Simulation summary

r2SCAN+D3(BJ) gives AgPCO (P21/m) an electron effective mass m* of 0.66 mₑ.
r²SCAN gives Li2AcBSe2S2 (Fmm2) an average high-frequency dielectric constant of 5.658 and a n_∞ (orientational average) of 2.379.
rVV10 predicts that Hf2ZrSe5Te (#8) has a volume of 27.0 Å³ per atom.
GGA-PBEsol predicts that RbCdInBr6 (P312) has a bulk modulus B of 14 GPa.
r²SCAN gives Ti4MoWC4 (#6) (+0.75% biaxial strain in the (001) plane) (remark: without LO-TO splitting) a maximum zone-center phonon frequency (no LO-TO splitting) of 700 cm⁻¹.
GGA-PBEsol gives NbRu2Al (Fm-3m) (-0.8% uniaxial strain along [001]) a volume of 14.3 Å³ per atom. As measured, unstrained NbRu2Al (Fm-3m) has a volume of 14.43 Å³/atom (diffraction).
BLYP predicts that YAlF6 (#225) (+1.5% biaxial strain in the (001) plane) has a softest optical mode frequency at q = 0 (negative if unstable) of 58.82 cm⁻¹, an average high-frequency dielectric constant of 1.926, a n_∞ (orientational average) of 1.388 and an optical anisotropy Δn (n_e − n_o) of -0.003.
LDA predicts that InN (indium nitride) (#187) has a softest optical mode frequency at q = 0 (negative if unstable) of 192.2 cm⁻¹.
PBEsol+D3(BJ) predicts that Cs2TeBr3Cl3 (#8) has a formation energy from the elements of -1.72 eV atom⁻¹.
PBEsol on HSE06 bands + SOC predicts that InAlP2 (#156) has a μ_n (directional avg., T = 300 K) of 165.5 cm²/Vs, an electron mobility (⊥ c, 300 K) of 165.9 cm²/Vs, a mobility of electrons parallel to the c axis at T = 300 K of 164.6 cm²/Vs, an electron mobility along the stress direction at 300 K of 164.6 cm²/Vs, an average electron mobility perpendicular to the stress at 300 K of 165.9 cm²/Vs and a direction-averaged hole drift mobility at 300 K of 148.3 cm²/Vs. Experimentally, Al0.5In0.5P (alloy, F-43m) has an electron mobility of 400 cm²/(V s) (1e+17 carriers per cm³, 300 K, n-type, Se-doped).
r²SCAN predicts that MgHg4O5 (#82) has a formation energy from the elements of -0.74 eV atom⁻¹.
r²SCAN gives CaGaAlSe2S2 (#4) a static dielectric constant of 9.4.
vdW-DF2 predicts that InYTe2 (#160) has a formation energy from the elements of -1.12 eV atom⁻¹.
GGA-PBEsol gives In4Ga3AlP8 (#115) a bulk modulus B of 75 GPa.
MACE-MPA-0 (machine-learned potential) gives ScMn3Pb2 (#164) (remark: not the ground state) a formation energy from the elements of 0.18 eV atom⁻¹.
evGW@r2SCAN gives dehydroxylated pyrophyllite (Al2Si4O11) (#2) (+1.5% biaxial strain in the (001) plane) a theoretical E_g of 8.32 eV.